pyrope (Mg3Al2Si3O12): theory against experiment

Density. Calculations give 3.57 g/cm³ with r²SCAN. In the lab it is 3.559 g/cm³ (garnet (pyrope)), 3.6 g/cm³ (garnet, given as specific gravity) and 3.56 g/cm³ (garnet, 298 K).

Longitudinal speed of sound. Calculations give 9.17 km/s with r²SCAN. Experiment gives 8.96 km/s (pyrope (garnet)), 9.101 km/s (295 K, Voigt-Reuss-Hill average of measured elastic constants), 9.16 km/s (pyrope, 298 K, zero-pressure intercept of fit, preliminary, sideband fluorescence) and 9.12 km/s (pyrope garnet, 298 K).

Transverse speed of sound. Calculations give 5.13 km/s with r²SCAN. Experiment gives 5.02 km/s (pyrope garnet, 298 K).

Poisson's ratio. Calculations give 0.277 with GGA-PBE, 0.265 with BEEF-vdW, 0.271 with vdW-DF-cx, 0.273 with AM05, 0.279 with LDA, 0.277 with HSE06, 0.275 with GGA-PBEsol, 0.286 with BLYP, 0.272 with HSE06+D3, 0.273 with optB86b-vdW, 0.27 with r²SCAN, 0.277 with PBE0, 0.276 with RPBE and 0.272 with r2SCAN+D4. In the lab it is 0.27 (pyrope, 298 K) and 0.274 (295 K, Voigt-Reuss-Hill average of measured elastic constants).

C12. Calculations give 114 GPa with r2SCAN+rVV10, 115 GPa with LDA, 100 GPa with GGA-PBE, 104 GPa with rev-vdW-DF2, 107 GPa with revTPSS, 102 GPa with BEEF-vdW, 107 GPa with GGA-PBEsol, 94.7 GPa with vdW-DF2, 112 GPa with r²SCAN, 111 GPa with HSE06, 117 GPa with HSE06+D3, 114 GPa with r2SCAN+D4, 115 GPa with SCAN and 92.9 GPa with RPBE. In the lab it is 111 GPa (pyrope, single crystal, 298 K, adiabatic), 111.1 GPa (single crystal, Brillouin spectroscopy) and 117 GPa (pyrope, garnet, single crystal, 298 K).

Bulk modulus. Calculations give 167 GPa with revTPSS, 173 GPa with PBE0, 158 GPa with PET-MAD, Reuss's bound at 300 K, on a structure that the potential relaxed and DFT didn't, 167 GPa with r2SCAN, Reuss's bound at 300 K, 174 GPa with LAK, 166 GPa with GGA-PBEsol, 179 GPa with r2SCANh, 180 GPa with HSEsol, 155 GPa with PET-OMAD, Reuss's bound at 300 K, on a structure that the potential relaxed and DFT didn't, 178 GPa with LDA, 156 GPa with GGA-PBE, 175 GPa with r²SCAN, 148 GPa with vdW-DF2 and 172 GPa with HSE06. Experiment gives 176.6 GPa (pyrope, 298 K, adiabatic, Voigt-Reuss-Hill average), 166 GPa (garnet (pyrope)), 172 GPa (pyrope, garnet, 298 K, isothermal, Birch-Murnaghan fit with K0' = 1.6, X-ray compression) and 173 GPa (pyrope).